According to rMS-RPBEl, C15 YIr2 (Fd-3m) has a formation energy per atom of -0.79 eV/atom. As measured, it has a formation enthalpy of -178 kJ/mol (give or take 0.029, by direct-synthesis calorimetry).